Calculated properties

DFT-PBE predicts that the (100) facet of Sc₄InN₅ in C2/m, monoclinic (4.6 Å film) has an E_vac − EF of 3.25 eV.
DFT-PBEsol predicts that a (110) film of WGeSi (about 14 Å thick, with Pt for the outermost Ge) has an E_vac − EF of 5.13 eV.
DFT-PBEsol gives the (101̄0) facet of NbSiC₂ in P6₃mc, hexagonal (11.0 Å film) an E_vac − EF of 3.48 eV.
DFT (LDA) gives the (001) facet of Ni (nickel) (3.5 Å film) an E_vac − EF of 5.20 eV. Experiment gives the (001) surface of Ni (Fm-3m) a work function of 5.22 eV ((001) face).
DFT-PBEsol predicts that the (100) surface of Fe3Co in Pmma (5.9 Å film) has an E_vac − EF of 4.98 eV.
HSEsol predicts that N substituting for C in a sheet of C (5.56% N) has an E_vac − EF of 4.25 eV.
DFT (r2SCAN) gives the (101) facet of Th₂Al in I4/mcm, tetragonal (13.5 Å film) an E_vac − EF of 3.14 eV.
DFT (LDA) predicts that the Si_P defect in a sheet of Fe₂PCl (25% Si) (remark: doubtful) has an E_vac − EF of 5.37 eV.
hybrid DFT (HSE06) gives the (100) facet of Cs₂CuNbSe₄ in Fddd, orthorhombic (4.3 Å film) an E_vac − EF of 3.39 eV.
WC predicts that the (010) facet of IrGe in Pnma, orthorhombic (5.3 Å film) has an E_vac − EF of 4.95 eV.
DFT-PBE predicts that a (100) thin film of Fe₂Ni₃ (about 7 Å thick ({211} on the underlying cubic axes), with Pt for the outermost Ni) has an E_vac − EF of 4.90 eV.
DFT-PBE gives the (111) surface of Mo in Im-3m (6.4 Å film) an E_vac − EF of 3.94 eV. When the (111) surface of Mo (Im-3m) is measured, the work function is 4.3 eV (single crystal, (111) face, thermionic emission).
optB88-vdW gives a (110) thin film of Cu (copper) (about 9 Å thick) an E_vac − EF of 4.66 eV.
PW91 gives the (112̄0) facet of Li₄Ag₂InBi in R3m, rhombohedral (11.6 Å film) an E_vac − EF of 3.79 eV.
PBE+D3 predicts that the (010) facet of SnGe₂ in Imm2, orthorhombic (19.3 Å film, hydrogen-capped) has an E_vac − EF of 4.04 eV.
DFT-PBEsol gives the (0001) surface of Nb2Mn in P-3m1 (5.7 Å film) (remark: doubtful) an E_vac − EF of 3.01 eV.
DFT-PBEsol gives a 2D sheet of FeSe (iron monoselenide) in P4/nmm, tetragonal (3 layers) (remark: doubtful) an E_vac − EF of 4.38 eV. In the lab, FeSe (P4/nmm) shows a work function of 5.05 eV (on the (001) face, by laser photoemission, on a cleaved crystal).
DFT-PBE predicts that the (010) facet of RhWO₂S₂ in Cmmm, orthorhombic (12.0 Å film) has an E_vac − EF of 5.50 eV.
r²SCAN+rVV10 gives the (100) facet of Ba₃Al₂Si₂ in Immm, orthorhombic (10.6 Å film) an E_vac − EF of 3.06 eV.
DFT-PBEsol predicts that the Nb_W defect in a sheet of WSeTe (14.3% Nb) (remark: doubtful) has an E_vac − EF of 4.76 eV.
DFT-PBEsol predicts that the (010) facet of TiTaCoAl₃ in Amm2, orthorhombic (7.5 Å film) has an E_vac − EF of 4.04 eV.
DFT-PBEsol gives the (001) surface of HfNb2CN2 in Immm (18.8 Å film) an E_vac − EF of 3.35 eV.
DFT-PBEsol gives the (010) facet of FeNiB₂ in P2₁/m, monoclinic (4.5 Å film) (remark: doubtful) an E_vac − EF of 5.31 eV.
DFT (LDA) predicts that the (110) facet of Ti₂ZrCN₂ in I4mm, tetragonal (4.4 Å film) has an E_vac − EF of 3.15 eV.
DFT-PBEsol gives a (112̄0) thin film of NiAs (nickel monoarsenide) (about 7 Å thick, with Co for the outermost Ni) an E_vac − EF of 4.79 eV.
DFT-PBEsol gives the (110) facet of HfCo₂Si in P4/mmm, tetragonal (5.9 Å film) an E_vac − EF of 4.14 eV.
DFT (r2SCAN) gives the (010) surface of TaNbC2 in C2/m (4.7 Å film) an E_vac − EF of 4.01 eV.
DFT (LDA) predicts that the (0001) facet of TiW₂ in P3̄m1, trigonal (16.5 Å film) has an E_vac − EF of 3.83 eV.
vdW-DF-cx predicts that the (010) facet of Pd₄Au₃Ag₂In₃ in Imm2, orthorhombic (6.3 Å film) has an E_vac − EF of 4.34 eV.
DFT-PBE predicts that the (010) surface of MoMn in Cmmm (8.5 Å film) has an E_vac − EF of 4.23 eV.
DFT (r2SCAN) predicts that the (010) facet of PtNiSi₂ in Pmc2₁, orthorhombic (5.9 Å film) has an E_vac − EF of 4.76 eV.
DFT-PBE gives the (100) surface of B19 TiPd in Pmma (11.5 Å film) an E_vac − EF of 4.14 eV.